Simulation summary

We ran PBEsol on LaYBiTe [Cm, #8] and found that its average DOS within approximately ±0.4 eV of the Fermi level is 0.484 states/eV per atom. When zinc-blende BeS [F-43m] (+2% uniaxial strain along [110]) is calculated with r²SCAN, the theoretical density is 2.330 g/cm^3, the average distance from each atom to its closest neighbor is 2.109 Å, the shortest bond length from Be to its first coordination sphere is 2.109 Å, the d$_{max}$ from Be to its first coordination shell is 2.128 Å and the mean strain normal to the load axis is -0.404 %. In experiments on unstrained BeS (cubic, F-43m), the density is 2.37 g/cm³ (theoretical density). When Cd3HgTe4 [R3m] (+2.25% uniaxial strain along [1-100]) is calculated with PBEsol+D3(BJ), the theoretical band-gap energy is 0.32 eV. In experiments on Cd0.75Hg0.25Te (alloy, F-43m), the optical gap is 1.15 eV (film, electrodeposited as x = 0.72, annealed at 300 C with Hg loss, optical absorption). When Ag$_3$AuS$_2$ [R32, #155] is calculated with r²SCAN+D4, the average volume per atom is 23.4 Å³/atom. Experiment gives Ag3AuS2 (P4132) a volume of 19.13 Å³/atom (diffraction).